Simulation summary

Calculations on Ca2Cu(PO4)2 (C2/m) with HSE06 hybrid DFT yield a sizes of the largest moments within atomic spheres (Cu) of 0.76 μB.
With HSE06 hybrid DFT, we obtain for Ca(VO)2(PO4)2 (Fdd2) a sizes of the largest moments within atomic spheres (V) of 0.74 μB and a sizes of the largest moments within atomic spheres (O) of 0.12 μB. Experimentally, Ca(VO)2(PO4)2 (Fdd2) has an ordered moment of 0.9 μB (powder, for V, 1.8 K, saturation magnetization per V).
With HSE06 hybrid DFT, we obtain for Cs₂TaI₂Cl₄ (I4/mmm) a sizes of the largest moments within atomic spheres (Ta) of 0.55 μB.
Calculations on MgNiAs2O7 (P21/c) with HSE06 hybrid DFT yield a sizes of the largest moments within atomic spheres (Ni) of 1.71 μB.
With HSE06 hybrid DFT, we obtain for SrVMoO₆ (strontium vanadium molybdenum oxide) (P1) a sizes of the largest moments within atomic spheres (V) of 0.73 μB.
With HSE06 hybrid DFT, we obtain for RuI₂Br (Ama2) a sizes of the largest moments within atomic spheres (Ru) of 0.79 μB.
Calculations on TaMoSe2S2 (P-6m2) with HSE06 hybrid DFT yield a sizes of the largest moments within atomic spheres (Ta) of 0.35 μB.
Calculations on BaSrCoWO₆ (R3m) with HSE06 hybrid DFT yield a sizes of the largest moments within atomic spheres (Co) of 2.65 μB.
With HSE06 hybrid DFT, we obtain for La₃CeCu₂O₈ (lanthanum cerium copper oxide) (P4mm) a sizes of the largest moments within atomic spheres (Ce) of 0.39 μB.
With HSE06 hybrid DFT, we obtain for NiV₂Se₅ (nickel vanadium selenide) (Cmcm) a sizes of the largest moments within atomic spheres (V) of 1.40 μB, a sizes of the largest moments within atomic spheres (Ni) of 0.74 μB and a sizes of the largest moments within atomic spheres (Se) of 0.16 μB.
With HSE06 hybrid DFT, we obtain for ZnCr2F12 (P-1) a sizes of the largest moments within atomic spheres (Cr) of 0.83 μB.
With HSE06 hybrid DFT, we obtain for Rb2LaHgF8 (P-1) a sizes of the largest moments within atomic spheres (Hg) of 0.34 μB and a sizes of the largest moments within atomic spheres (F) of 0.17 μB.